Simulation summary

formula; space group; system; functional; remark; result; lab value
ilmenite-type MnSnO3; #148; -; revPBE; -; highest spin magnetic moment among all atomic sites 4.550 Bohr magnetons; -
(110) rock-salt EuO surface; -; slab thickness = 8.8 Å; GGA-PBEsol; -; highest spin magnetic moment among all atomic sites 6.588 Bohr magnetons; -
monoclinic Na4RuIrO6; #5; -; GGA-PBEsol; -; highest spin magnetic moment among all atomic sites 1.186 Bohr magnetons; -
rhombohedral Li2MgMn3O8; #166; -; GGA-PBE; -; highest spin magnetic moment among all atomic sites 2.466 Bohr magnetons; Li2MgMn3O8 (cation-ordered cubic spinel, P4332): ordered moment = 3 μB (powder, for Mn, 1.8 K, SQUID magnetisation isotherm up to 7 T)
ilmenite-type NiTiO3; -; -; AM05+U; -; highest spin magnetic moment among all atomic sites 1.760 Bohr magnetons; ordered moment = 2.25 μB (ilmenite, for Ni)
monoclinic Ga2NbSbO8; #8; neutral gallium vacancy (site 2 of 2), 36 atoms per supercell; GGA-PBEsol; -; highest spin magnetic moment among all atomic sites 0.821 Bohr magnetons; -
KMnS2; C2/c; (001) surface, 12.2 Å film; RPBE+U; -; highest spin magnetic moment among all atomic sites 4.075 Bohr magnetons; -
(110) half-Heusler MnPtSb surface; -; slab thickness = 6.6 Å; LDA; -; highest spin magnetic moment among all atomic sites 3.919 Bohr magnetons; -
scheelite-type PbMoO4; -; neutral oxygen vacancy, 24 atoms per supercell; r²SCAN; doubtful; highest spin magnetic moment among all atomic sites 0.707 Bohr magnetons; -
(001) tetragonal MnGaGe surface; #129; slab thickness = 5.9 Å; GGA-PBE; -; highest spin magnetic moment among all atomic sites 2.303 Bohr magnetons; -
In5AlN6; P3m1; neutral In vacancy (site 2 of 5), 36-atom cell; GGA-PBEsol; doubtful; highest spin magnetic moment among all atomic sites 0.496 Bohr magnetons; -
orthorhombic TiVW2O10; #25; -; GGA-PBEsol; -; highest spin magnetic moment among all atomic sites 0.522 Bohr magnetons; -
(010) orthorhombic TiVO4 surface; #65; slab thickness = 6.6 Å; GGA-PBE; -; highest spin magnetic moment among all atomic sites 1.003 Bohr magnetons; -
ferroelectric LiTaO3; #161; ruthenium-for-tantalum substitution, 1 of 8 replaced; GGA-PBEsol; doubtful; highest spin magnetic moment among all atomic sites 1.849 Bohr magnetons; -
rhombohedral ReAg2Cl6; #148; two-dimensional structure, number of layers: 2; HSE06@PBE; -; highest spin magnetic moment among all atomic sites 2.147 Bohr magnetons; -
A15 V3Ga; -; -; GGA-PBE; -; highest spin magnetic moment among all atomic sites 0.202 Bohr magnetons; -
monoclinic Ca2Ti2MnO8; #12; -; GGA-PBEsol; -; highest spin magnetic moment among all atomic sites 2.390 Bohr magnetons; -
rhombohedral TiPS3; #148; two-dimensional structure, number of layers: 3; LDA; doubtful; highest spin magnetic moment among all atomic sites 0.007 Bohr magnetons; -
monoclinic HfTiO4; #4; niobium-for-titanium substitution, x_Nb = 12.5%; GGA-PBEsol; -; highest spin magnetic moment among all atomic sites 0.129 Bohr magnetons; -
rhombohedral GaAl3O6; #146; neutral aluminum vacancy (site 1 of 3), 40 atoms per supercell; GGA-PBEsol; -; highest spin magnetic moment among all atomic sites 0.345 Bohr magnetons; -
Cr2SeTe; P4mm; sheet, 1 layer; rev-vdW-DF2; -; highest spin magnetic moment among all atomic sites 0.347 Bohr magnetons; -
Mo2SSe3; P3m1; Fe substituting for Mo (next to 6 Se), 1 in 8; LDA; -; highest spin magnetic moment among all atomic sites 1.774 Bohr magnetons; -
sulvanite-type Cu3TaS4; -; bromine-for-sulfur substitution, 1 of 16 replaced; GGA-PBEsol; -; highest spin magnetic moment among all atomic sites 0.350 Bohr magnetons; -
(001) cubic EuS surface; #225; slab thickness = 8.6 Å; GGA-PBEsol; -; highest spin magnetic moment among all atomic sites 6.585 Bohr magnetons; -
cubic Ba2ZrSnO6; #225; neutral zirconium on the barium site, 40 atoms per supercell; GGA-PBEsol; -; highest spin magnetic moment among all atomic sites 0.837 Bohr magnetons; -
(100) tetragonal Sr2NiWO6 surface; #87; slab thickness = 11.2 Å; GGA-PBE; not the ground state; highest spin magnetic moment among all atomic sites 1.493 Bohr magnetons; -
(010) orthorhombic Zr4CrN5 surface; #71; slab thickness = 4.5 Å; HSE; -; highest spin magnetic moment among all atomic sites 2.771 Bohr magnetons; -
rutile-type SiO2; -; nitrogen-for-oxygen substitution, biaxial ε∥ = +1% on (001), 12.5% N; GGA-PBEsol; doubtful; highest spin magnetic moment among all atomic sites 0.546 Bohr magnetons; -
rhombohedral CdCoC2O6; #148; -; GGA-PBE; -; "highest spin magnetic moment among all atomic sites 2.621 Bohr magnetons; alloy formation enthalpy from the R-3c parent compounds CdCO3 and CoCO3 1.480 meV/atom"; -
trigonal MgMnTe2; #156; -; PW91+U; -; highest spin magnetic moment among all atomic sites 4.586 Bohr magnetons; -
4H-BaMnO3; #194; -; r²SCANh; not the ground state; highest spin magnetic moment among all atomic sites 2.951 Bohr magnetons; BaMnO3 (P63cm): ordered moment = 1.31 μB (for Mn, at 1.7 K, by neutron diffraction, on a powder)
calcite-type FeBO3; #167; -; r²SCAN; -; highest spin magnetic moment among all atomic sites 3.940 Bohr magnetons; ordered moment = 4.7 μB (for Fe, 77 K)